First-principles data

compound	symmetry	system	functional	remark	result	observed
trigonal GaAl2As3	P31m, #157	-	GGA-PBEsol	-	elastic modulus C13 34.18 GPa; elastic modulus C33 149.5 GPa; elastic modulus C44 32.02 GPa; Poisson's ratio (Voigt–Reuss–Hill average) 0.267; theoretical Vickers hardness (Hv, empirical model) 5.953 GPa; isotropic aggregate VP 5.409 km s⁻¹	-
Sc4IrZn3	P4/mmm	-	r2SCAN+SOC	-	DOS within ~0.2 eV of EF 0.614 states/eV per atom	-
cubic Cs2TiTeO6	Fm-3m, #225	-	mBJ	-	median optical excitation energy 5.636 eV	-
monoclinic ordered Al0.5In0.5P0.25As0.75	C2/m, #12	(001) biaxial strain, ε∥ = +3.6%, ε⊥ = 0	r²SCAN	-	DOS within ~0.2 eV of EF 0.416 states/eV per atom; energy relative to the unstrained structure 26.90 meV atom⁻¹; average in-plane normal stress (+ tensile, − compressive) 5.449 GPa	-
hexagonal CoPd5	P-62m, #189	-	GGA-PBEsol	-	net magnetization 0.65 μB/atom	-
La2PbSnO6	R-3	-	r²SCAN	-	bulk modulus 98 GPa	-
orthorhombic ScCuSnS3	Ama2, #40	-	GGA-PBEsol	-	directionally averaged hole effective mass (harmonic mean) 0.519 m_0; Voigt–Reuss–Hill shear modulus 21.80 GPa; Young's modulus E in the Hill approximation 57.01 GPa; Poisson's ratio (Voigt–Reuss–Hill average) 0.307; isotropic aggregate VP 4.058 km s⁻¹	-
tetragonal B2AsP	P-4m2, #115	superlattice with 1/1 periodicity	r2SCAN+D3(BJ)-ATM	-	static εr 9.1	-
orthorhombic Na2GaI3	Immm, #71	-	r²SCAN	-	cell volume per atom 34.7 Å³ per atom	-
tetragonal Pt2CoAl3	P4/mmm, #123	-0.75% [110] uniaxial strain	r²SCAN	-	cell parameter a 2.819 angstrom; length of lattice vector c 10.04 angstrom; volumetric mass density 11.02 g/cm3; average nearest-neighbor distance 2.561 angstrom; minimum first-shell coordination distance d_min of Co 2.454 angstrom; d_max from Co to its first coordination shell 2.465 angstrom	-
monoclinic Cu2In	C2/c, #15	biaxial ε∥ = -1.2%, (010) plane	GGA-PBEsol	-	DOS within ~0.2 eV of EF 0.284 states/eV per atom; energy relative to the unstrained structure 2.393 meV atom⁻¹; average in-plane normal stress (+ tensile, − compressive) -2.146 GPa	-
tetragonal ordered Al0.5Ga0.5N	P-4m2, #115	superlattice with 2/2 periodicity	HSE	-	calculated band gap Eg 4.07 eV	-
monoclinic Zn3SO2	Pm, #6	-	HSE	-	volumetric mass density 5.046 g/cm3; average nearest-neighbor distance 2.039 angstrom; cell parameter a 5.880 angstrom; cell parameter along the b axis 3.461 angstrom; length of lattice vector c 8.650 angstrom; conventional unit cell angle β 103.4 °	-
orthorhombic WMoRu3Ir3	Amm2, #38	-	HSE	-	cell volume per atom 14.0 Å³ per atom	-
monoclinic MgTiO3	C2/m, #12	lattice fixed to that of MgSiO3	evGW@r2SCAN	-	calculated band gap Eg 7.51 eV	unstrained MgTiO3 (geikielite, R-3): band gap 3.7 eV
trigonal ordered GaTe0.125Se0.875	P3m1, #156	-0.75% [11-20] uniaxial strain	rVV10	-	calculated band gap Eg 0.21 eV	-
rhombohedral Mg2Hg5S7	R3m, #160	-	HSE	-	cell volume per atom 25.0 Å³ per atom	-
rhombohedral Au3TaSSe3	R3m, #160	-	r²SCAN	without LO-TO splitting	highest Γ-point phonon frequency 365 1/cm	-
tetragonal CsRbTe	P4/nmm, #129	-	r²SCAN	-	static εr 5.7	-
trigonal Ba3CaFeRuO9	P3m1, #156	-	r²SCAN	-	formation energy -2.36 eV atom⁻¹	-
cubic YB6	Pm-3m, #221	-	r²SCAN	-	DOS within ~0.2 eV of EF 0.118 states/eV per atom	-
BaMgOPo	P63mc	+1% biaxial strain in the (0001) plane	PET-MAD-S 1.6 (machine-learned potential)	without LO-TO splitting	highest Γ-point phonon frequency 617 1/cm	-
tetragonal BaPt2In2	I4/mmm, #139	at p = 3 GPa	GGA-PBEsol	without LO-TO splitting	highest Γ-point phonon frequency 166 1/cm	-
CdO	Fm-3m	+2.4% biaxial strain in the (001) plane	HISS	-	cell volume per atom 13.1 Å³ per atom	unstrained CdO (Fm-3m): volume 12.95 Å³/atom (diffraction)
Lu2Si2O7	C2/m	-	PET-MAD-S 1.6 (machine-learned potential)	-	average κL at 300 K 8.309 W/(m·K); isotropic average of the lattice thermal conductivity tensor at 300 K in the absence of isotopic disorder 8.317 W/(m·K)	thermal conductivity 8.7 W/(m K) (polycrystal, 295 K, steady-state thermoreflectance)
monoclinic Na2Li4AcScP4	C2/m, #12	-	HSE	-	highest Γ-point phonon frequency of the simulation cell 474.3 1/cm; ΔH_mix relative to NaLi2AcP2 (P-3m1) and NaLi2ScP2 (P-3m1) 56.77 meV atom⁻¹	-
orthorhombic CuAl	Pnma, #62	-	GGA-PBEsol	-	volumetric mass density 5.482 g/cm3; average nearest-neighbor distance 2.497 angstrom; cell parameter a 6.337 angstrom; cell parameter along the b axis 2.860 angstrom; length of lattice vector c 6.053 angstrom; avg. NN distance at the Cu site (10 neighbors) 2.586 angstrom	CuAl (η, C2/m): density 5.31 g/cm³
trigonal HfW3S6Te2	P3m1, #156	-	HSE06+D3(BJ)	-	DOS within ~0.4 eV of EF 0.113 states/eV per atom	-
cubic CaHe2TiF6	Fm-3m, #225	-	SevenNet-l3i5 (machine-learned potential)	-	formation energy -2.91 eV atom⁻¹	-
monoclinic ordered Zr0.5Ti0.5V5	C2/m, #12	-	BEEF-vdW	-	formation energy 0.09 eV atom⁻¹	-
hexagonal MoTe2	P-6m2, #187	-	revPBE0	-	calculated band gap Eg 2.15 eV	MoTe2 (P63/mmc): band gap 1.0 eV (single crystal, resistivity versus temperature)
tetragonal PdRu7Si4	I-42m, #121	lattice fixed to that of PdPt7Si4	PET-OMat-S (machine-learned potential)	without LO-TO splitting	highest Γ-point phonon frequency 354 1/cm	-